{"formula": "La6ZrO12", "sg": "R-3, #148", "xc": "r2SCAN meta-GGA", "La 5d contribution to N(EF) in states per eV per La atom": 0.033, "La 4f contribution to N(EF) in states per eV per La atom": 0.048, "Zr 4d contribution to N(EF) in states per eV per Zr atom": 0.008, "O 2p contribution to N(EF) in states per eV per O atom": 0.55}
{"formula": "TiV4Mo3", "sg": "P4/mmm, #123", "xc": "r2SCAN meta-GGA", "average imaginary part of the interband relative permittivity (800–2500 nm)": 41}
{"formula": "Ca3Rh6Si5", "sg": "Pmmn", "xc": "r2SCAN meta-GGA", "V/N [A^3/atom]": 17.1}
{"formula": "A-gadolinia", "xc": "r2SCAN shifted to the HSE06 gap", "direct absorption edge (α = 1 μm⁻¹) [eV]": 5.91, "calculated onset–gap separation (E_onset − E_gap) [eV]": 0.33, "direct absorption edge (α = 10 μm⁻¹) [eV]": 6.09, "linear absorption coefficient (direct transitions, 589 nm) [per μm]": 0.00, "ideal solar cell efficiency for a 0.5 μm thick absorber with direct absorption only [%]": 0.0}
{"formula": "CaSnBi", "sg": "Cmcm, #63", "xc": "r2SCAN+rVV10", "E_form [eV per atom]": -0.55}
{"formula": "Ba2AsI", "sg": "R-3m, #166", "xc": "r2SCAN+rVV10", "energy separation between the two highest valence bands [eV]": 0.00}
{"formula": "Sc4Au3Ga", "sg": "R-3m, #166", "xc": "r2SCAN meta-GGA", "450 nm reflectance [%]": 43, "550 nm reflectance [%]": 41, "633 nm reflectance [%]": 41, "650 nm reflectance [%]": 41}
{"formula": "moskvinite KNa2YSi6O15", "xc": "r2SCAN meta-GGA", "calculated minimum vertical gap between the valence and conduction bands [eV]": 5.75}
{"formula": "LaYPtZn", "sg": "Amm2, #38", "xc": "r2SCAN meta-GGA", "L*": 77, "CIELAB a*": 9, "b* coordinate in CIELAB colour space": 12, "CIELAB chroma C*": 15}
{"formula": "CaFeSn2O6", "sg": "P42/nmc, #137", "xc": "r2SCAN+U", "compression modulus [GPa]": 184}
{"formula": "YPd2Ge2", "sg": "I4/mmm", "xc": "r2SCAN meta-GGA", "remark": "metallic, and in good metals electrons carry most of the heat", "electronic heat conductivity λe at 300 K by the Wiedemann–Franz–Lorenz law [W/(m K)]": 36, "B/G": 3.10, "longitudinal sound velocity [km s⁻¹]": 4.65, "transverse acoustic velocity [km s⁻¹]": 2.21, "mean sound speed [km s⁻¹]": 2.49, "θ_Debye [K]": 282, "lower limit of lattice thermal conductivity [W/(m K)]": 0.73}
{"formula": "RbYBe2Br8", "sg": "R-3, #148", "xc": "r2SCAN+rVV10", "E_form [eV per atom]": -1.60}
{"formula": "BaCa2Mg2Ga2", "sg": "R-3m, #166", "xc": "r2SCAN meta-GGA", "abs(CQ) for Ca [MHz]": 0.221, "highest pure quadrupole resonance frequency of calcium [MHz]": 0.047, "EFG Vzz (Mg) [×10²¹ V/m²]": 2.58, "EFG asymmetry parameter η at the Mg site": 0.00, "abs(CQ) for Mg [MHz]": 12.4, "highest pure quadrupole resonance frequency of magnesium [MHz]": 3.72}
{"formula": "FePd3", "sg": "Imm2, #44", "experiment": "FePd3 (Pm-3m): formation enthalpy -63.99 kJ/mol, or -0.1658 eV/atom (high-temperature direct synthesis calorimetry)", "xc": "r2SCAN meta-GGA", "E_form [eV per atom]": -0.10}
{"formula": "Ra3As2S8", "sg": "P-3m1, #164", "xc": "r2SCAN+rVV10", "V/N [A^3/atom]": 27.8}
{"formula": "Y3Fe7Ga2", "sg": "R-3m, #166", "xc": "r2SCAN meta-GGA", "NN Fe–Ga separation [angstrom]": 2.52, "Fe–Fe nearest-neighbor distance [angstrom]": 2.54, "NN Y–Fe separation [angstrom]": 2.98, "NN Y–Ga separation [angstrom]": 3.02}